Computed values

Al2PAs (Cm) was studied in DFT (PBE), where its volume equals 22.2 Å³ per atom.
Within MACE-MPA-0 (machine-learned potential), AuNa<sub>2</sub> (#140) is found to have a volume of 26.0 Å³ per atom. As measured, AuNa2 (I4/mcm) has a volume of 25.31 Å³/atom (diffraction).
Within DFT (PBE), bcc silver is found to have a volume of 18.0 Å³ per atom. Experimentally, Ag (Fm-3m) has a volume of 16.87 Å³/atom (diffraction).
In<sub>4</sub>Cu<sub>7</sub>Ni (#164) (at 16 GPa) was studied in DFT (PBEsol), where its volume equals 13.0 Å³ per atom.
Within DFT (PBEsol), ZrGeSiO<sub>6</sub> (#3) is found to have a volume of 18.3 Å³ per atom.
ZnCo2S4 (Fd-3m) (+1% uniaxial strain along [001]) was studied in DFT (PBEsol), where its volume equals 15.3 Å³ per atom.
Within DFT (PBEsol), Y2Sc5GaN8 (P4/mmm) (-2% biaxial strain in the (001) plane) is found to have a volume of 11.5 Å³ per atom.
Within rVV10, ordered GeS<sub>0.5</sub>Se<sub>0.5</sub> (#1) is found to have a volume of 23.7 Å³ per atom.
Within PET-OMat-S (machine-learned potential), Pb2TiMoO6 (Fm-3m) is found to have a volume of 13.0 Å³ per atom.
Within DFT (PBEsol), Sb2S (Cmce) is found to have a volume of 24.6 Å³ per atom.
In3O4Br (P4/mmm) (at 4 GPa) was studied in SevenNet-l3i5 (machine-learned potential), where its volume equals 15.4 Å³ per atom.
Within DFT (PBE), SnIn<sub>7</sub>Au<sub>4</sub> (#215) is found to have a volume of 24.7 Å³ per atom.